Simulation summary

Ga2ScLu3Sr9O18 [P-3]
functional: r²SCAN
formation energy: -3.14 eV/atom

TiLi2N2 [Pmma]
functional: r²SCAN
net magnetic moment: 0.00 μB/atom

RhMo2 [P21/m]
functional: r²SCAN
net magnetic moment: 0.00 μB/atom

Mo7S13 [Pmn21]
functional: r2SCAN+D4
formation energy: -0.94 eV/atom

PdSn2 [P4/mbm], (001) surface
functional: r²SCAN
surface energy: 0.73 J/m2

strontium gallium sulfide [Fddd]
functional: HSEsol
formation energy: -1.35 eV/atom

ReHf [Fd-3m]
functional: PBEsol
bulk modulus: 229 GPa

MgBaH3Cl [Pnma], (001)-oriented surface
functional: r²SCAN
surface energy: 0.39 J/m2

VThN3 [Pnma], without spin polarization
functional: r²SCAN
volume: 11.6 Å³/atom

epsilon-bismuth trioxide
functional: r²SCAN
volume: 18.2 Å³/atom
experimental value: volume = 17.62 Å³/atom (293 K, diffraction)

InY3Se6 [Cmc21], (110)-oriented surface
functional: r2SCAN+rVV10
surface energy: 0.61 J/m2

W2YSr2N6 [I4/mmm], (001)-oriented surface
functional: r²SCAN
surface energy: 0.63 J/m2

Zn4PS2I [I-42m]
functional: r²SCAN
volume: 22.2 Å³/atom

HfY8N11 [P4mm]
functional: r²SCAN
bulk modulus: 144 GPa

C3H3N3S3 [P-1]
functional: r2SCAN+rVV10
formation energy: -0.05 eV/atom

Cu2S3 [P-3m1]
functional: r²SCAN
calculated band gap: 0.00 eV